{"compound": "CdI2-type SnSe2", "system": "2D sheet, 1-layer-thick film", "method": "rev-vdW-DF2", "electron effective mass [electron masses]": 0.33}
{"compound": "TiIrO4", "space_group": "No. 65", "method": "PBE", "density of states within about 0.2 eV of the Fermi level [states/eV per atom]": 0.393}
{"compound": "MgZnSnGeO6", "space_group": "R3", "method": "PBE", "energy of mixing from MgZnSn2O6 and MgZnGe2O6 in the R3 structure [meV/atom]": 14.61}
{"compound": "RuRhAl2", "space_group": "P4/mmm", "method": "PBEsol", "volume [Å³ per atom]": 13}
{"compound": "InGaSb2", "space_group": "P3m1", "expt.": "Ga0.5In0.5Sb (alloy, F-43m): band gap = 0.34 eV", "method": "revPBE", "calculated band gap [eV]": 0.0}
{"compound": "(111)-oriented K2PdCl6 surface", "space_group": "No. 225", "system": "slab thickness = 5.7 Å", "method": "PBE", "surface energy [J/m²]": 0.1}
{"compound": "(100)-oriented PtCu2 surface", "space_group": "No. 12", "system": "slab thickness = 7.9 Å", "method": "PBE", "surface energy [J/m²]": 1.7}
{"compound": "ThRu2Ge2", "space_group": "I4/mmm", "system": "Sn substituting for Ge, 1 in 10", "method": "PET-MAD-S 1.6 (machine-learned potential)", "substitution energy [eV]": 1.1}
{"compound": "ThAgPO", "system": "(100) surface slab, thickness t ≈ 8 Å (ordered-cell indices), Sn substitution at the outermost Th sites", "method": "PBEsol", "work function [eV]": 4.9}
{"compound": "CsMnSb", "space_group": "No. 129", "system": "Bi dopant on a Sb site (Bi_Sb), site fraction 1/8", "method": "PBEsol", "lattice constant a [Å]": 4.593, "lattice constant c [Å]": 9.097, "mean distance from the doped site to its 4 nearest neighbours [Å]": 2.800, "change in volume per atom [%]": 0.716}
{"compound": "Pt2S2SeTe", "space_group": "Cm", "system": "(010) surface, 7.5 Å film", "method": "r²SCAN", "work function [eV]": 5.2}
{"compound": "In2Ga2As3Sb", "space_group": "P3m1", "system": "neutral Ga-on-As antisite (next to 4 In), 32-atom cell", "method": "rev-vdW-DF2", "mean outward shift of the defect site's first shell of neighbours [Å]": -0.040, "largest shift of a host atom [Å]": 0.086}
{"compound": "LiSbO2", "space_group": "No. 99", "method": "rev-vdW-DF2", "lattice constant a [Å]": 3.794, "lattice constant c [Å]": 4.060, "density [g/cm³]": 4.565, "mean distance to the nearest neighbour [Å]": 1.997, "mean spacing of the layers [Å]": 4.060}
{"compound": "Al4In4Te2Se3S3", "space_group": "No. 156", "method": "PBE+D3(BJ)", "formation energy [eV per atom]": -0.5}
{"compound": "(11-20)-oriented WP surface", "space_group": "No. 187", "system": "slab thickness = 6.4 Å", "method": "PBE", "density of states within about 0.2 eV of the Fermi level [states/eV per atom]": 0.582}
{"compound": "InGaSSe", "space_group": "No. 160", "system": "2D sheet, 1-layer-thick film", "method": "PBE+D3(BJ)", "electron affinity [eV]": 4.5}
{"compound": "ZrBeSi", "space_group": "P63/mmc", "system": "(11-20) surface, 9.3 Å film", "method": "PBEsol", "work function [eV]": 4.5}
{"compound": "CrB-type NbB", "space_group": "Cmcm", "system": "C substituting for B, 1 in 14", "method": "PBEsol", "lattice constant a [Å]": 3.276, "lattice constant b [Å]": 8.665, "lattice constant c [Å]": 3.142, "mean distance from the doped site to its 2 nearest neighbours [Å]": 1.859, "change in volume per atom [%]": -0.661}
{"compound": "(11-20)-oriented Ge3Si surface", "space_group": "No. 156", "system": "d_slab = 11.9 Å, hydrogen termination", "method": "HSE06", "calculated band gap [eV]": 1.5}
{"compound": "Re3Se4Cl", "space_group": "No. 2", "expt.": "band gap = 1.58 eV (scanning tunnelling spectroscopy)", "method": "HSE06@PBE", "calculated band gap [eV]": 1.6}
{"compound": "MgZnO2", "space_group": "No. 115", "method": "MACE-MPA-0 (machine-learned potential)", "elastic constant C44 [GPa]": 70.34}
{"compound": "Na3Pb2", "space_group": "C2/m", "method": "PET-OMat-S (machine-learned potential)", "bulk modulus [GPa]": 17}
{"compound": "In2Ga2SSe3", "space_group": "No. 156", "system": "Sn dopant on a Ga site (Sn_Ga) (next to 1 Ga and 3 Se), site fraction 1/8", "method": "PBE+D3(BJ)", "substitution energy [eV]": 1.2}
{"compound": "Td-TaIrTe4", "system": "2D sheet, 1-layer-thick film", "method": "PET-OMat-S+D3(BJ) (machine-learned potential)", "cleavage energy [J/m²]": 0.6}